Simulation summary

Mn3Fe9O16 in P-4m2 by r2SCAN+U => ΔH_f -1.78 eV per atom
Bi₂CuInO₆ in P1̄ by r2SCAN+rVV10 => ΔH_f -1.27 eV per atom
TbTiVN4 in R3m by DFT-r2SCAN => V/N 12.5 Å³ per atom
LiTaSi2N4 in P63/mmc by DFT-HSE06 => calculated energy band gap 0.00 eV
CaMg₂Ga₂N₄ in Cm by AFQMC on cohesion (against r2SCAN) => ΔE_coh (AFQMC − DFT) -0.01 eV per atom
KAu₃GeS₄ in Pbca by DFT-r2SCAN => ΔH_f -0.52 eV per atom
NaBiO₂ in C2/c, (110) face by DFT-r2SCAN => surface energy per unit area 0.37 J/m2
ZnScO in R-3 by DFT-r2SCAN => V/N 13.9 Å³ per atom
InGaS3 in Cc by DFT-HSE06 => calculated energy band gap 2.41 eV [observed: InGaS3 (P61): band gap 2.73 eV (imaging spectroscopic ellipsometry)]
HfZrSnO6 in P21/c by r2SCAN+rVV10 => ΔH_f -3.15 eV per atom
Ba₂Zn₃Se₅ in Cm by DFT-r2SCAN => density 5.33 g/cm3, energy above the convex hull of competing phases 76 meV per atom, crystal binding energy relative to isolated atoms 3.51 eV per atom
Ga₂RuOS₂ in Pc by r2SCAN+rVV10 => net spin moment 0.00 μB/atom